First-principles data

## Ba2TiRuO6 in Fm-3m
TPSS results
remark: doubtful: the cells may be in different spin or electronic states, so their differences needn't come from the stated change
density of states within about 0.2 eV of the Fermi energy: 0.662 states/eV per atom

## ScIn2GaN4 in Cmmm, uniaxial [001] strain of +2.25%
PBE+rVV10L results
calculated electronic band gap: 0.38 eV

## MgZn3O4 in Amm2, +2% uniaxial strain along [100], other dimensions held
PBEsol results
CBM effective mass: 0.21 m_e

## zirconium monosilicide in Cmmm
PBEsol results
volume per atom: 17.5 Å³/atom
expt.: ZrSi (Cmcm): volume = 17.49 Å³/atom (diffraction)

## ScInAlN3 in Imm2
LDA results
CBM effective mass: 0.52 m_e

## AlSb2AsTe5 in P3m1
SevenNet-0 (machine-learned potential) results
remark: doubtful: it includes the strain energy of another functional's geometry
formation enthalpy: -0.13 eV per atom

## ZrAs in Fm-3m, +1.5% biaxial strain in the (001) plane
PBE results
theoretical density: 6.601 g/cm^3
average nearest-neighbour interatomic distance: 2.720 Å
shortest Zr–neighbor distance in the first coordination shell: 2.720 Å
longest center-to-vertex distance in the Zr coordination polyhedron: 2.772 Å
strain along the (001) plane normal: -0.413 %

## hafnium ditelluride in P-3m1, uniaxial [1-100] strain of -1.5%
optB88-vdW results
remark: without LO-TO splitting
highest optical phonon frequency at Γ: 174 cm⁻¹

## Cd3S2Se in I-4m2
Stillinger-Weber (force field) results
VRH shear modulus G: 37.69 GPa
modulus of elasticity (Hill average): 93.06 GPa
second-order elastic constant C11: 111.3 GPa
second-order elastic constant C12: 26.46 GPa
second-order elastic constant C13: 37.52 GPa
second-order elastic constant C33: 100.4 GPa

## SnSi5 in Imm2
PBE results
hole eff. mass (directional harmonic avg.): 0.192 m_e

## CaMgFeH6 in F-43m, biaxially strained by -1.5% in the (110) plane
SevenNet-0 (machine-learned potential) results
frequency of the lowest Γ-point optical mode (negative values denote imaginary frequencies): -311.4 cm⁻¹

## copper(II) oxide in P6_3mc
PBEsol results
volume per atom: 11.0 Å³/atom
expt.: CuO (C2/c): volume = 10.13 Å³/atom (diffraction)